Q: What does r²SCAN give for Al5Co2Zr (I4/mmm)?
A: The cell volume per atom is 14.3 Å³ per atom.

Q: What does HSE06 give for AlCa2AsO6 (P21/c)?
A: The cell volume per atom is 10.0 Å³ per atom.

Q: What does r²SCAN give for Cs4PdPb4 (C2/c)?
A: The cell volume per atom is 44.4 Å³ per atom.

Q: What does HSE06 give for cubic rubidium cadmium fluoride?
A: The cell volume per atom is 17.6 Å³ per atom.

Task: estimate the r²SCAN result for EuPSe3 (P21/c).
Answer: cell volume per atom 26.5 Å³ per atom
Experiment gives EuPSe3 (P21/c) a volume of 26.50 Å³/atom (diffraction).

Q: What does r²SCAN give for MoV2Si (P42/mmc)?
A: The cell volume per atom is 13.4 Å³ per atom.

Q: What does r²SCAN+rVV10 give for lead tetrafluoride (PbF4) (P4/nbm)?
A: The cell volume per atom is 12.8 Å³ per atom.
Experimentally, PbF4 (I4/mmm) has a volume of 14.48 Å³/atom (diffraction).

Task: estimate the r²SCAN result for Ni2Ta2TiC3 (I4/mmm).
Answer: cell volume per atom 11.0 Å³ per atom

Q: What does r²SCAN give for olivine-type ScLiSiO4?
A: The cell volume per atom is 10.7 Å³ per atom.
In experiments on ScLiSiO4 (Pnma), the volume is 10.70 Å³/atom (diffraction).

Task: estimate the HSE06 result for SrF2 (P42/mnm).
Answer: cell volume per atom 19.6 Å³ per atom
Experimentally, SrF2 (Fm-3m) has a volume of 15.54 Å³/atom (diffraction).

Q: What does r²SCAN+U give for AlFeLa2O6 (P21/c)?
A: The cell volume per atom is 11.6 Å³ per atom.

Task: estimate the r²SCAN result for Fe2La2N5 (P4/mmm).
Answer: cell volume per atom 12.4 Å³ per atom

Q: What does PBE give for Ir2V (Immm)?
A: The cell volume per atom is 14.1 Å³ per atom.

Q: What does r²SCAN give for Y4PbRbTe4 (R-3m)?
A: The cell volume per atom is 33.0 Å³ per atom.

Task: estimate the PBE result for CsFeO2 (Cmce).
Answer: cell volume per atom 20.2 Å³ per atom

Task: estimate the r²SCAN result for Mg3Pt4Zn (P4/mmm).
Answer: cell volume per atom 15.1 Å³ per atom

Task: estimate the PBE result for Ti5Sn2Si (I4/mcm).
Answer: cell volume per atom 17.6 Å³ per atom

Q: What does r²SCAN give for tetragonal cesium bifluoride?
A: The cell volume per atom is 18.3 Å³ per atom.

Task: estimate the r²SCAN result for K2CO3 (P-62m).
Answer: cell volume per atom 17.2 Å³ per atom
Experiment gives K2CO3 (P21/c) a volume of 15.71 Å³/atom (diffraction).

Q: What does r²SCAN+rVV10 give for NH4MoCl4 (C2)?
A: The cell volume per atom is 15.8 Å³ per atom.

Q: What does PBE give for IrBiTe (P213)?
A: The cell volume per atom is 24.1 Å³ per atom.

Task: estimate the r²SCAN+rVV10 result for rubidium lead bromide (RbPbBr3) (Pnma).
Answer: cell volume per atom 34.6 Å³ per atom

Q: What does r²SCAN give for CaMg2Ni9 (R-3m)?
A: The cell volume per atom is 13.1 Å³ per atom.

Task: estimate the r²SCAN+rVV10 result for PtCo2Cs2Se4 (Fmmm).
Answer: cell volume per atom 26.8 Å³ per atom